{"compound": "AlB3N4", "space_group": "P-43m", "system": "-1.5% uniaxial strain along [110]", "method": "GFN1-xTB (tight binding)", "calculated band gap [eV]": 5.3}
{"compound": "AgGaSe2", "space_group": "Pmn21", "method": "MACE-MPA-0 (machine-learned potential)", "ΔE relative to I-42d [meV per atom]": 80.89}
{"compound": "TaMoS3Te", "space_group": "P3m1", "method": "rVV10", "elastic constant C44 [GPa]": 9.51, "max. atomic spin moment ms [μB]": 0.278, "Poisson's ratio νH in the Hill approximation": 0.298}
{"compound": "Ti3TeS5", "space_group": "Cm", "method": "r2SCAN+D3(BJ)", "ΔEf [eV per atom]": -1.3}
{"compound": "Nb2Co", "space_group": "I4/mcm", "method": "PBEsol", "bulk resistivity × MFP, c direction [10⁻¹⁶ Ω m²]": 11.71}
{"compound": "Mo3CuAl2", "space_group": "P2/m", "method": "r2SCAN", "mass per unit volume [g/cm3]": 7.660, "mean distance to the closest neighbouring atom [angstrom]": 2.588, "lattice parameter a [angstrom]": 4.936, "unit-cell edge length b [angstrom]": 2.668, "c-axis lattice parameter [angstrom]": 6.711, "β angle of the conventional unit cell [deg]": 96.23}
{"compound": "BaSn2Te3", "space_group": "P-3m1", "method": "TM", "ΔEf [eV per atom]": -0.8}
{"compound": "LaAgOS", "space_group": "P4/nmm", "method": "r2SCAN", "mass per unit volume [g/cm3]": 6.518, "mean distance to the closest neighbouring atom [angstrom]": 2.528, "lattice parameter a [angstrom]": 4.066, "c-axis lattice parameter [angstrom]": 9.086, "Ag-site bond length averaged over the 4 nearest neighbours [angstrom]": 2.679, "observed": "density 6.3 g/cm³ (directly measured, not from X-ray cell, measured density), a = 4.067, c = 9.063 Å (diffraction)"}
{"compound": "HgZn3Se4", "space_group": "P-43m", "method": "PET-OMAD-S (machine-learned potential)", "volume [Å³ per atom]": 24}
{"compound": "Zn2SeTe", "space_group": "Pmm2", "method": "Stillinger-Weber (force field)", "volume [Å³ per atom]": 26}
{"compound": "NaAlSiSe4", "space_group": "I-4", "system": "on the lattice of AgAlSiSe4", "method": "PET-OMat-S (machine-learned potential)", "remark": "without LO-TO splitting", "highest phonon wavenumber at q = 0 (without LO–TO splitting) [cm⁻¹]": 417}
{"compound": "Ga2AlB2Sb5", "space_group": "R3m", "method": "r2SCAN", "lattice parameter a [angstrom]": 4.095, "c-axis lattice parameter [angstrom]": 50.76, "mass per unit volume [g/cm3]": 5.385, "mean distance to the closest neighbouring atom [angstrom]": 2.445}
{"compound": "BaSrPb2Sb2O", "space_group": "Imm2", "method": "PBEsol", "ΔEf [eV per atom]": -1.0}
{"compound": "KLi2Sb", "space_group": "R-3m", "method": "r2SCAN+D3(BJ)", "remark": "doubtful: it includes the strain energy of another functional's geometry", "ΔEf [eV per atom]": -0.7}
{"compound": "SrIn3", "space_group": "R-3m", "method": "PBEsol", "density of states within about 0.2 eV of the Fermi energy [states/eV per atom]": 0.360, "mean Fermi velocity ⟨vF⟩ [10⁵ m/s]": 7.550, "G_Hill [GPa]": 11.04, "aggregate Young's modulus Y (VRH) [GPa]": 29.83, "elastic constant C11 [GPa]": 60.39, "elastic constant C12 [GPa]": 29.22}
{"compound": "Ag3SbS2Te2", "space_group": "C2", "method": "PBEsol", "B0 [GPa]": 34}
{"compound": "ScZn3InO6", "space_group": "R3m", "method": "SevenNet-l3i5+D3(BJ) (machine-learned potential)", "volume [Å³ per atom]": 13}
{"compound": "CaGa2Te4", "space_group": "Cccm", "method": "r2SCAN", "me* [m0]": 0.24}
{"compound": "LiMoOsAl", "space_group": "F-43m", "system": "-1.2% biaxial strain in the (001) plane", "method": "PET-OMat-S (machine-learned potential)", "remark": "without LO-TO splitting", "highest phonon wavenumber at q = 0 (without LO–TO splitting) [cm⁻¹]": 472}
{"compound": "Mg3STe2", "space_group": "Imm2", "method": "r2SCAN", "me* [m0]": 0.23}
{"compound": "Sn3GeS2Se6", "space_group": "P3m1", "system": "+0.8% biaxial strain in the (0001) plane", "method": "rVV10", "energy relative to the unstrained structure [meV per atom]": 1.034, "mean in-plane stress (negative in compression) [GPa]": 0.767}
{"compound": "Sn2GeSi", "space_group": "Pmm2", "system": "-0.75% uniaxial strain along [010]", "method": "SCAN", "calculated band gap [eV]": 0.0}
{"compound": "BaMoO4", "space_group": "I41/amd", "method": "HSEsol", "calculated band gap [eV]": 5.4, "observed": "BaMoO4 (scheelite, I41/a): optical gap 4.5 eV (powder, ball-milled 5 h at 500 rpm, crystallite size 24 nm, UV-Vis absorption)"}
{"compound": "AgPbInS3", "space_group": "Cm", "method": "HISS+SOC", "volume [Å³ per atom]": 27}